Calculated properties

formula, symmetry, system, method, remark, result, experimental value
RuFe2Pt, "P4/mmm, #123", -, PBE, not the ground state; doubtful: it relaxed to a cell whose proportions differ from the given one's by over 8%, volume 14 Å³/atom, -
ordered Ga0.5Al0.5Bi, "P3m1, #156", +2% isotropic strain within the (0001) plane, PBEsol, doubtful, density of states within about 0.2 eV of the Fermi level 0.055 states/eV per atom, -
Nb2CN, "Imma, #74", -, PET-OMat-S (machine-learned potential), -, volume 11 Å³/atom, -
VSnSe4, P-3m1, -, LDA, -, magnetic moment 0.2 μB/atom, -
ordered Mg0.5Zn0.5O, "Cm, #8", -3% isotropic strain within the (001) plane, PBEsol, -, longest distance from O to its first shell of neighbours 1.981 Å; strain normal to the (001) plane 3.151 %, -
lead scandium niobate, "P4/mmm, #123", -, BLYP, -, calculated smallest direct gap 1.551 eV, "Pb2ScNbO6 (alloy, Pm-3m): band gap = 3.2 eV (optical absorption edge)"
GdB5C, "P4mm, #99", -, PBE, -, volume 10 Å³/atom, -
1T-vanadium ditelluride, -, with the lattice vectors of PtTe2, PBEsol, -, mean distance to the nearest neighbour 2.698 Å; mean distance from the V site to its 6 nearest neighbours 2.698 Å, -
ordered Ba0.5Sr0.5HfO3, "P4/mmm, #123", -2% isotropic strain within the (001) plane, revTPSS, -, electron effective mass 0.46 m_e, -
Pt3Fe, "P4/mmm, #123", -0.8% uniaxial strain parallel to [100], LDA, -, magnetic moment 0.0 μB/atom, "unstrained Fe0.25Pt0.75 (alloy, Fm-3m): saturation moment per atom = 0.94 μB (4.2 K, magnetization)"
aluminum antimonide, -, -, PW91, doubtful, electron effective mass 0.31 m_e, electron mass = 0.39 m_e (zincblende)
ordered Ge1.5Si1.5N4, "Pm, #6", -1.6% isotropic strain within the (001) plane, HSE06@PBE, -, calculated smallest direct gap 5.069 eV, -
HfWN2, "P-6m2, #187", -2.4% isotropic strain within the (0001) plane, SevenNet-0 (machine-learned potential), -, volume 10 Å³/atom, -
Ga3Al4PAs6, "Cm, #8", -, WC, -, calculated band gap 1.1 eV, -
InPS4, I-4, +3% uniaxial strain along [100], PBE, -, lattice constant c 8.972 Å; density 2.858 g/cm³; mean distance to the nearest neighbour 2.138 Å; shortest distance from In to its first shell of neighbours 2.525 Å; longest distance from In to its first shell of neighbours 2.529 Å; mean transverse strain -0.576 %, "unstrained InPS4 (I-4): a = 5.6, c = 9.02 Å (structure determination); unstrained InPS4 (tetragonal, I-4): density = 3.16 g/cm³"
θ-Al2O3, C2/m, +2% biaxial strain in the (001) plane, revPBE+D3(BJ), -, "hole mass (harmonic mean over directions) 4.015 m_e; energy relative to the unstrained cell 9.294 meV/atom; mean in-plane stress, positive in tension 7.853 GPa", -
bulk Janus 3R-MoSSe, -, +2% uniaxial strain parallel to [11-20], GFN1-xTB (tight binding), without LO-TO splitting, highest zone-center phonon 360 cm-1, "MoSSe (P3m1): highest zone-centre phonon = 442 cm⁻¹ (film, 1 layer, 10 K, Raman)"
Pb2CaCl6, "I4/mmm, #139", -, PBE, -, calculated smallest direct gap 2.578 eV, -
Ba2ScTaO6, Pmm2, -, HSE06, -, calculated band gap 2.7 eV, "Ba2ScTaO6 (Fm-3m): band gap = 4.66 eV (powder, diffuse reflectance)"
SnPtS4, "P-3m1, #164", -, rev-vdW-DF2, -, lattice constant a 3.628 Å; lattice constant c 10.89 Å; density 5.914 g/cm³; mean distance to the nearest neighbour 2.496 Å, -
Li4AgCl5, R-3m, -, PBE, -, volume 18 Å³/atom, -
Ga2SbCl, "P-6m2, #187", -, rev-vdW-DF2, -, density of states within about 0.2 eV of the Fermi level 0.252 states/eV per atom, -
TlAg3Se2, "C2/m, #12", -2.4% isotropic strain within the (001) plane, PET-OMAD-S (machine-learned potential), -, "energy relative to the unstrained cell 4.690 meV/atom; mean in-plane stress, positive in tension -1.411 GPa", -
Hf2ZrNbO8, P-4m2, -1% biaxial strain in the (110) plane, PET-OMAD-S (machine-learned potential), -, volume 11 Å³/atom, -